According to PET-OMat-S (machine-learned potential), Ti3Co2Ag3 [P-62m, #189] has a cell volume per atom of 15.3 Å³/atom.
According to r2SCAN-L, ordered Hf0.75Ti0.25P [P3m1, #156] (at 7.5 gigapascals) has a cell volume per atom of 16.6 Å³/atom.
According to HSE12s, BaFeCoP2 [I-4m2, #119] has a cell volume per atom of 17.2 Å³/atom.
According to N12, zinc-blende mercury(II) selenide (-1.5% uniaxial deformation along [111]) has a cell volume per atom of 29.4 Å³/atom. Experiment gives unstrained HgSe (F-43m) a volume of 28.15 Å³/atom (diffraction).
At the r2SCAN+D3(BJ) level, BiAsSe3 [R3m] (at 3 GPa) shows a cell volume per atom of 24.2 Å³/atom.
At the GGA-PBEsol level, Al3BP4 [Cm] shows a cell volume per atom of 18.0 Å³/atom.
According to GGA-PBEsol, MgAg3 [I4/mmm] has a cell volume per atom of 17.0 Å³/atom. In the lab, MgAg3 (Pm-3m) shows a volume of 17.34 Å³/atom (diffraction).
At the MACE-MPA-0 (machine-learned potential) level, NaBiHf2O6 [R3, #146] (+3% uniaxial deformation along [11-20]) shows a cell volume per atom of 13.9 Å³/atom.
According to r2SCAN+D3(BJ), InSbSe3 [Cmc21] (+3% uniaxial strain along [100]) has a cell volume per atom of 26.8 Å³/atom.
At the PBEsol+D3 level, Ba3CdO4 [Cmmm, #65] shows a cell volume per atom of 18.6 Å³/atom.
At the AM05 level, TlNbO4 [P2/c, #13] shows a cell volume per atom of 13.0 Å³/atom.
At the GAM level, elemental silicon-III shows a cell volume per atom of 17.9 Å³/atom. When it is measured, the volume is 18.26 Å³/atom (diffraction).